DFT results

formula	symmetry	system	functional	average volume per atom [Å³ per atom]	lab value
MgPbBi2 intermetallic	P4/mmm	-2.4% biaxial strain in the (001) plane	DFT (LDA)	27.1	-
NaLiSb2F12	R-3m	-	SevenNet-0 (machine-learned potential)	17.2	-
TaTi3Si4	Pmmm	-	PET-MAD-S 1.6 (machine-learned potential)	14.8	-
hexagonal InGaO3	P63/mmc	+3% uniaxial strain along [0001]	DFT-PBE	12.3	unstrained InGaO3 (P63/mmc): volume = 11.42 Å³/atom (diffraction)